DFT results

Compound, Symmetry, Case, Functional, Remark, Result, experimental value
Cd2SnSiN4, Pc, +4.5% shear deformation between [010] and [001], DFT (PBE), -, me* 0.13 m_e, -
WSSe, -, "sheet, -2% biaxial strain in its plane", DFT (PBE), -, lowest Γ-point phonon frequency excluding acoustic modes (imaginary reported as negative) 191.1 cm-1, -
TaSi5Ge6, C2, -, GFN1-xTB (tight binding), without LO-TO splitting, maximum zone-center phonon frequency (no LO-TO splitting) 330 cm-1, -
collapsed tetragonal CaFe2As2, -, -1.6% (110) biaxial strain, WC, -, calculated energy gap 0.00 eV, -
AlSb, F-43m, -3.6% (001) biaxial strain, HSE06@PBE, -, calculated energy gap 1.46 eV, "unstrained AlSb (zincblende, F-43m): band gap 1.63 eV"
YAl5N6, P-3m1, on the lattice of YGa5N6, DFT (LDA), -, hole conductivity effective mass (directional harmonic mean) 0.451 m_e, -
NbCl5, I4/m, -, PBE+D3(BJ), -, mean atomic volume 26.6 Å^3/atom, NbCl5 (C2/m): volume 26.88 Å³/atom (diffraction)
ThCo3, R-3m, +0.5% biaxial strain in the (0001) plane, PET-OMat-S (machine-learned potential), -, strain energy Es 0.551 meV/atom; mean in-plane stress σ∥ (positive = tensile) 1.182 GPa, -